- HfMo2 in Fd-3m: DFT (PBE) formation enthalpy -0.17 eV atom⁻¹ [experimental value: formation enthalpy = -19.2 kJ/mol (powder, high-temperature direct synthesis calorimetry)]
- NbW2ReS8 in Pmm2: rev-vdW-DF2 formation enthalpy -1.00 eV atom⁻¹